DFT results

PBE+D3(BJ) predicts that WMoS4 (P-6m2) (+2% biaxial strain in the (0001) plane) has a lowest Γ-point phonon frequency excluding acoustic modes (imaginary reported as negative) of 31.51 cm^-1. LDA predicts that AgNiF4 (Cmmm) has a lowest Γ-point phonon frequency excluding acoustic modes (imaginary reported as negative) of -44.67 cm^-1. MEAM (force field) predicts that rock-salt TiN (uniaxial strain ε = +2% along [001]) has a lowest Γ-point phonon frequency excluding acoustic modes (imaginary reported as negative) of 406.6 cm^-1. GGA-PBEsol gives hexagonal Zr3Si3N8 (P-6, #174) a lowest Γ-point phonon frequency excluding acoustic modes (imaginary reported as negative) of -158.3 cm^-1, an ε∞ (isotropic average) of 6.078, a directionally averaged long-wavelength refractive index of 2.465 and a ne − no of 0.091. GGA-PBE gives tetragonal GaAl3P2Sb2 (P-4m2, #115) a lowest Γ-point phonon frequency excluding acoustic modes (imaginary reported as negative) of 50.09 cm^-1. WC gives tetragonal LaC2 (I4/mmm) (+1.6% uniaxial strain along [001]) a lowest Γ-point phonon frequency excluding acoustic modes (imaginary reported as negative) of 301.3 cm^-1. GGA-PBEsol gives K3As (Fm-3m) a lowest Γ-point phonon frequency excluding acoustic modes (imaginary reported as negative) of 65.86 cm^-1. GGA-PBE gives rhombohedral Pb3PtS8 (R-3m, #166) a lowest Γ-point phonon frequency excluding acoustic modes (imaginary reported as negative) of 40.18 cm^-1. PET-OMAD-S (machine-learned potential) predicts that tetragonal MoPdGe (P4/nmm, #129) has a lowest Γ-point phonon frequency excluding acoustic modes (imaginary reported as negative) of 73.92 cm^-1. As measured, unstrained SiC (F-43m) has an electronic permittivity of 6.52. As measured, unstrained SiC (phase not stated) has a size of the birefringence of 0.043 (single crystal, at 589 nm). As measured, unstrained SiC (β (zincblende), F-43m) has a refractive index of 2.63 (at 671 nm, lithium light). GGA-PBE gives 3C-SiC (-1% biaxial strain parallel to (001)) a lowest Γ-point phonon frequency excluding acoustic modes (imaginary reported as negative) of 785.5 cm^-1, an ε∞ (isotropic average) of 6.969, a directionally averaged long-wavelength refractive index of 2.640 and a ne − no of 0.013. PET-OMAD-S (machine-learned potential) gives tetragonal HfO2 (+3% [100] uniaxial strain, lateral dimensions fixed) a lowest Γ-point phonon frequency excluding acoustic modes (imaginary reported as negative) of -77.69 cm^-1. PET-OMAD-S (machine-learned potential) predicts that rhombohedral Al2AsSb (R3m, #160) (sheared by +6.75% between the [1-100] and [0001] axes) has a lowest Γ-point phonon frequency excluding acoustic modes (imaginary reported as negative) of 54.64 cm^-1. rVV10 predicts that tetragonal Pb2SnGeF8 (P4mm, #99) has a lowest Γ-point phonon frequency excluding acoustic modes (imaginary reported as negative) of -150.2 cm^-1. MACE-MPA-0 (machine-learned potential) predicts that hexagonal LiCu3In2 (P-6m2, #187) has a lowest Γ-point phonon frequency excluding acoustic modes (imaginary reported as negative) of 34.12 cm^-1. GGA-PBEsol predicts that cubic Na2PtH6 (Fm-3m, #225) ((001) biaxial strain, ε∥ = +3%, ε⊥ = 0) has a lowest Γ-point phonon frequency excluding acoustic modes (imaginary reported as negative) of 117.8 cm^-1, an ε∞ (isotropic average) of 3.306, a directionally averaged long-wavelength refractive index of 1.818 and a ne − no of 0.000. PBEsol+D3(BJ)+SOC gives trigonal Al4TeSeS2 (P3m1, #156) a lowest Γ-point phonon frequency excluding acoustic modes (imaginary reported as negative) of 29.06 cm^-1. PET-MAD-S 1.6 (machine-learned potential) gives rhombohedral Cd5S2SeTe2 (R3m, #160) (-2.25% [0001] uniaxial strain, lateral dimensions fixed) a lowest Γ-point phonon frequency excluding acoustic modes (imaginary reported as negative) of 17.47 cm^-1. GGA-PBE gives trigonal LaAgOS (P3m1, #156) (+1.6% biaxial strain parallel to (0001)) a lowest Γ-point phonon frequency excluding acoustic modes (imaginary reported as negative) of 23.62 cm^-1. GGA-PBEsol predicts that trigonal TiMoN2 (P-3m1, #164) has a lowest Γ-point phonon frequency excluding acoustic modes (imaginary reported as negative) of 233.8 cm^-1. PBE+D3 gives Na3As-type Li3P (+1% biaxial strain parallel to (0001)) a lowest Γ-point phonon frequency excluding acoustic modes (imaginary reported as negative) of 126.9 cm^-1. GFN1-xTB (tight binding) gives rhombohedral Ge3C (R3m, #160) a lowest Γ-point phonon frequency excluding acoustic modes (imaginary reported as negative) of 62.86 cm^-1. Experiment gives unstrained SrWO4 (I41/a) a refractive index of 1.8719 (at 589 nm, along c). GGA-PBEsol gives scheelite SrWO4 (I4_1/a, #88) (uniaxial strain ε = +2.4% along [001]) a lowest Γ-point phonon frequency excluding acoustic modes (imaginary reported as negative) of 64.40 cm^-1, an ε∞ (isotropic average) of 3.600, a directionally averaged long-wavelength refractive index of 1.897 and a ne − no of 0.019. PET-MAD-S 1.6 (machine-learned potential) gives orthorhombic WAsO5 (Pnma, #62) a lowest Γ-point phonon frequency excluding acoustic modes (imaginary reported as negative) of -61.85 cm^-1. PET-OMat-S (machine-learned potential) gives orthorhombic RuNiCo (Imm2, #44) a lowest Γ-point phonon frequency excluding acoustic modes (imaginary reported as negative) of 173.7 cm^-1.